Computed values

Formula  Symmetry  Functional  Result  experimental value
Al12RhSc4  Im-3m  r2SCAN  interband ε2 (0.5 eV) 70; interband ε2 (0.75 eV) 53; interband ε2 (1 eV) 47; interband ε2 (1.25 eV) 34; interband ε2 (1.5 eV) 27; interband ε2 (2 eV) 27  -
AgBaF6Ni  C2  r2SCAN+U  distance to the next valence band of its spin 0.21 eV  -
Cs2Cu(SeO4)2·4H2O  P21/c  HSE06  computed band gap 4.68 eV  -
GeS  Fddd  r2SCAN  computed least direct gap 1.01 eV  GeS (Pnma): smallest direct gap = 1.7 eV (single crystal, 20 K, photoreflectance)